Bi2Ca2OSr2 [I4/mmm] / r2SCAN / volume: 28.7 Å³/atom
S2Sc2Se [Fddd] / HSE06 / volume: 22.3 Å³/atom
stannite Cu2ZnGeS4 [I-42m] / r²SCANh / volume: 18.5 Å³/atom
LiSn2Se3 [Immm] / r²SCAN+rVV10 / volume: 23.7 Å³/atom
GeS3Si [P21/c] / r2SCAN / volume: 24.6 Å³/atom
AlOY3 [Pm-3m] / r2SCAN / volume: 21.0 Å³/atom
zinc-blende GaSb [F-43m] / r²SCAN+rVV10 / volume: 28.5 Å³/atom
InS [P3m1] / vdW-DF-cx / volume: 29.9 Å³/atom [measured: InS (Pnnm): volume = 23.29 Å³/atom (diffraction)]
Ta3NbC [C2/m] / r2SCAN / volume: 15.6 Å³/atom
Ga4Sr3 [Immm] / r2SCAN / volume: 28.8 Å³/atom
orthorhombic calcium titanium oxide / HSE06 / volume: 11.1 Å³/atom [measured: volume = 11.18 Å³/atom (diffraction)]
ZnZrNb2O8 [C2/c] / HSE06 / volume: 11.5 Å³/atom